Computed values

When trigonal vanadium(II) bromide (VBr2) in #164 is calculated with PBE+D3(BJ) (remark: not the ground state), the magnetic moment per atom is 1.00 μB/atom.
When trigonal Rb2LiFeF6 in #164 is calculated with HSEsol, the magnetic moment per atom is 0.50 μB/atom.
We ran DFT-PBE on cubic lanthanum manganite (LaMnO3) in #221 (at 9 GPa) and found that its magnetic moment per atom is 0.71 μB/atom.
We ran DFT-PBE on spinel cadmium chromium sulfide in #227 and found that its magnetic moment per atom is 0.86 μB/atom. In the lab, it shows a net moment of 0.857 μB/atom (at 2 K, by SQUID magnetometry, on a single crystal).
We ran DFT-PBEsol on tetragonal MnNi3Al2 in #123 (uniaxial strain ∥ [100]: -2.25%, transverse dimensions constant) and found that its magnetic moment per atom is 0.70 μB/atom.
When BaFe2ZrO6 in R3 is calculated with DFT-PBE, the magnetic moment per atom is 0.00 μB/atom.
We ran DFT-r2SCAN on orthorhombic SrPb2Cr3O9 in #42 and found that its magnetic moment per atom is 0.00 μB/atom.
We ran WC on cubic CoNiSi in #216 (constrained to the PtNiSi lattice) and found that its magnetic moment per atom is 0.67 μB/atom.
When tetragonal Mn6RuPtC2 in #123 is calculated with revTPSS (remark: doubtful), the magnetic moment per atom is 0.84 μB/atom.
When rhombohedral K2RuCl3Br3 in #160 (+3% (0001) biaxial strain) is calculated with revPBE, the magnetic moment per atom is 0.22 μB/atom.
We ran DFT-PBE on cubic Lu4NiGa12 in #229 and found that its magnetic moment per atom is 0.00 μB/atom.
When hexagonal Co4InBi in #187 is calculated with WC, the magnetic moment per atom is 0.61 μB/atom.